DFT results

| Compound | Symmetry | Functional | Result | lab value |
|---|---|---|---|---|
| monoclinic Cu2WO4 | C2/c, #15 | hybrid DFT (HSE06) | calculated Eg^dir 2.43 eV | Cu2WO4 (P1): band gap 1.97 eV (powder, diffuse reflectance) |
| Zn4TiMo3O12 | Cm | DFT (r2SCAN) | calculated Eg^dir 1.53 eV | - |
| Ga4NbO8 | C2/m | hybrid DFT (HSE06) | calculated Eg^dir 1.79 eV | - |
| monoclinic Ca2Hf3O8 | C2/m, #12 | hybrid DFT (HSE06) | calculated Eg^dir 5.96 eV; calculated band gap including spin-orbit coupling 5.82 eV | - |
| triclinic NH4AgAl2(NH3)F8 | P1, #1 | DFT (r2SCAN) | calculated Eg^dir 4.05 eV; calculated band gap including spin-orbit coupling 3.84 eV | - |
| monoclinic TaOI3 | C2/m, #12 | r2SCAN+rVV10 | calculated Eg^dir 1.25 eV | - |
| trigonal SrLuGa3S7 | P31c, #159 | hybrid DFT (HSE06) | calculated Eg^dir 3.37 eV | - |
| orthorhombic K2MgS2 | Ibam, #72 | hybrid DFT (HSE06) | calculated Eg^dir 4.16 eV | - |